First-principles data

La2AlB2N3 (P2/m) was studied in a learned potential, which relaxed it where DFT didn't, where its equilibrium volume predicted by a machine-learned interatomic potential equals 13.91 Å3/atom, its formation energy (MLIP relaxation, no DFT) equals -1.094 eV per atom and its distance to the convex hull for the structure optimised solely with a machine-learnt potential equals 227 meV atom⁻¹.

Li3MnO3F (Pmmm, #47) was studied in r2SCAN+U, where its enthalpy of formation equals -2.38 eV per atom.

GaSbO4 (Pnc2, #30) was studied in DFT-HSE06, where its calculated minimum vertical gap between the valence and conduction bands equals 3.22 eV.

Experimentally, Lu8Te (P-62m) has a volume of 28.74 Å³/atom (diffraction). Within r2SCAN+rVV10, Lu8Te (P-62m) is found to have a mean atomic volume of 27.9 Å3/atom.

Within DFT-r2SCAN, LiLuMgN2 (P2/m, #10) is found to have a calculated band gap of 2.20 eV.

NaGaI4 (Pmn21) was studied in r2SCAN+rVV10, where its bulk elastic modulus equals 11 GPa.

AgS2 (Pa-3, #205) was studied in DFT-r2SCAN, where its D_calc equals 4.80 g/cm^3, its decomposition energy ΔEd (compound minus competing phases) equals -18 meV atom⁻¹, its E_coh per atom equals 3.01 eV per atom and its total DOS at the Fermi energy equals 0.44 per eV per atom.

Within DFT-r2SCAN, LaAuO3 (Pnma, #62) is found to have a static dielectric constant of 16.8.

Nb2SeSCl2 (P3m1, #156) was studied in DFT-HSE06, where its calculated minimum vertical gap between the valence and conduction bands equals 1.28 eV.

NaSiPS (I212121, #24) was studied in DFT-HSE06, where its calculated minimum vertical gap between the valence and conduction bands equals 2.60 eV.

Within DFT-HSE06, K2AuSb (Cmcm, #63) is found to have a calculated band gap of 1.47 eV.

Within DFT-r2SCAN, YZrSb (I4/mmm, #139) (remark: the magnetic order is undecided) is found to have a largest atomic magnetic moment of 0.10 μ_B, a μ_0M_s of 0.06 T, a Fermi-level spin polarization magnitude of 26 % and a lowest energy among non-FM spin configurations, referenced to FM of 0.0 meV per magnetic atom.

Within DFT-HSE06, NaLi5Sb2 (P4/mmm) is found to have a calculated band gap of 1.01 eV.

BaIr2BP (I4mm, #107) was studied in r2SCAN with the coupling to phonons, where its linear specific heat coefficient at the r2SCAN level equals 3.31 mJ/(mol K²).

Within DFT-r2SCAN, Hg2BrCl (Pnma) is found to have a D_calc of 7.14 g/cm^3, a decomposition energy ΔEd (compound minus competing phases) of 2 meV atom⁻¹ and an E_coh per atom of 1.50 eV per atom.

Ti2Os (Cmcm, #63) was studied in anisotropic Eliashberg theory in PBEsol, where its critical temperature within the anisotropic Migdal–Eliashberg formalism equals 1.7 K.

Within DFT-r2SCAN, Mg2HgIn (I4/mmm, #139) (no spin) is found to have a mean atomic volume of 21.6 Å3/atom.

NaMo3S3 (Imma, #74) was studied in r2SCAN+rVV10, where its calculated band gap equals 0.00 eV.

Within r2SCAN+D4, ZrCl4 (Imma) is found to have a static dielectric constant of 12.5.

Within r2SCAN+rVV10, Na2LiAlF6 (Fm-3m, #225) (remark: without LO-TO splitting) is found to have a highest phonon wavenumber at q = 0 (without LO–TO splitting) of 637 1/cm.

Within r2SCAN+rVV10, CsRbSnF4 (Pnma, #62) is found to have an enthalpy of formation of -2.78 eV per atom.

CsAuH2 (I4/mcm, #140) was studied in r2SCAN+rVV10, where its magnetic moment equals 0.00 μB/atom.

PbPtCl6 (R-3m) was studied in a relaxation time of 10 fs in r2SCAN with spin-orbit coupling, where its n-type PF_max (600 K, τ = 10 fs) equals 53.2 μW/(cm K²) and its p-type PF_max (600 K, τ = 10 fs) equals 25.8 μW/(cm K²).

Dy3AgGeS7 (P63, #173) was studied in DFT-r2SCAN, where its D_calc equals 5.95 g/cm^3 and its decomposition energy ΔEd (compound minus competing phases) equals 9 meV atom⁻¹.

corundum-type Mg4Ta2O9 (P-3c1, #165) was studied in r2SCAN+rVV10, where its enthalpy of formation equals -3.14 eV per atom.

Pt2BeZn (P4/mmm, #123) was studied in DFT-PBEsol, where its electrical resistivity of a square nanowire 8 nm wide at 300 K equals 12.3 uOhm cm.

Hg4SiO4 (I41/a, #88) was studied in G₀W₀@r2SCAN (with r2SCAN's spin-orbit coupling added), where its minimum vertical band gap from one-shot GW with spin-orbit coupling equals 2.66 eV and its calculated minimum direct gap minus fundamental gap from G0W0 with spin-orbit coupling equals 0.00 eV.

BaSrSbO4 (P1, #1) was studied in r2SCAN+rVV10 with independent particles and HSE06's gap, where absorption reaches 1 per μm (remark: by direct transitions alone, 0.75 eV above the indirect gap), where its absorption onset (α = 1 μm⁻¹) equals 3.05 eV.

Within r2SCAN+rVV10, ordered KGa0.5Al0.5Si (P-4m2, #115) is found to have a mean atomic volume of 24.4 Å3/atom.

Tl2CdSiTe4 (I-42m) was studied in DFT-HSE06, where its calculated minimum vertical gap between the valence and conduction bands equals 1.06 eV.

CaPoO3 (R3c, #161) was studied in a calculation of effective masses (r2SCAN on HSE06's structure, without spin-orbit coupling), where its mh* along the lightest direction equals 0.38 m0, its highest hole effective mass in any crystal direction equals 0.42 m0, its splitting between the top two valence bands at the VBM equals 2.28 eV, its minimum interband spacing to the next-higher band over near-edge electron states equals 0.00 eV and its minimum VB1–VB2 splitting over states near the VBM equals 2.11 eV.

Within r2SCAN, from the optical spectrum, KIr2Ge2 (I4/mmm, #139) (wavelength: 633, thickness: 10) is found to have a free-carrier plasma energy of 4.03 eV.